Calculated properties

Crystal; Space group; System; Functional; Remark; Result; experimental value
Sr3Mn2O7; I4/mmm; -; revPBE; -; net spin moment 0.50 μ_B/atom; -
ordered Hf0.5Ti0.5S3; -; nanosheet; PBE; doubtful; electron affinity 5.19 eV; -
ordered SnS0.25Se0.75; Pmm2; using the Zn4SSe3 cell parameters; r2SCAN; -; DOS near EF (about ±0.2 eV) 0.371 states/eV per atom; -
Si2GeO6; C2; -; rigid-ion Morse (force field); -; softest optical mode frequency at q = 0 (negative if unstable) 138.2 1/cm; -
SnRe6GeC2; P4/mmm; -; MS2; doubtful: it includes the strain energy of another functional's geometry; formation enthalpy 0.58 eV per atom; -
W2TeO9; P4/mmm; (001) plane strained biaxially by -2%; r2SCAN; -; out-of-plane strain normal to (001) 0.261 %; -
α-PbO; P4/nmm; -; HSE06@PBE; -; calculated Eg^dir 3.232 eV; smallest direct gap = 2.84 eV (300 K, optical absorption)
PbSnS4; I-4; -; LDA; -; effective mass of electrons 0.11 m0; -
Mo2TiHfSi4; Pmm2; -; r2SCAN; -; formation enthalpy -0.30 eV per atom; -
Hg2SSe; P3m1; +2% uniaxial strain along [0001], other dimensions held; WC; -; calculated bandgap energy 0.00 eV; -
NbSSe; R3m; -; LDA; -; V/N 19.5 Å^3/atom; -
TaAgO3; R-3c; uniaxially strained by +4.5% along [1-100]; LDA; doubtful; effective mass of electrons 0.44 m0; -
MgNa2F4; I4/mmm; -; PBEsol; -; V/N 12.6 Å^3/atom; -
GaSbSe3; -; sheet; optB86b-vdW; doubtful; electron affinity 5.19 eV; -
CdI2; -; nanosheet; HSE06@PBE; -; calculated bandgap energy 3.35 eV; -
MoSSe; -; nanosheet; HSE06; -; calculated Eg^dir 2.245 eV; -
HfS2; -; nanosheet, uniaxial ε = +1% along the shortest lattice translation; PBE; -; calculated bandgap energy 1.34 eV; -
Ca6O4SeS; P-3m1; -; SevenNet-0 (machine-learned potential); -; V/N 17.4 Å^3/atom; -
CoTiVSi2; I-4m2; using the ZrTiCoSi2 cell parameters; PBE; -; net spin moment 0.53 μ_B/atom; -
NbTa2VN4; P3m1; at 4.5 GPa; r2SCAN; -; V/N 12.2 Å^3/atom; -
ordered Ta0.5Nb0.5P; P3m1; -; PBE; -; Fermi velocity averaged over the Fermi surface 2.035 10⁵ m/s; -
V3Sr2BaO9; C222_1; -; PBE+U; -; V/N 12.8 Å^3/atom; -
ordered In0.5Ga0.5S; P3m1; -; r2SCAN+D3(BJ); -; calculated bandgap energy 1.49 eV; -
ordered SnS1.75Se0.25; P3m1; (0001) plane strained biaxially by +1.2%; HSE06@PBE; -; calculated Eg^dir 1.830 eV; -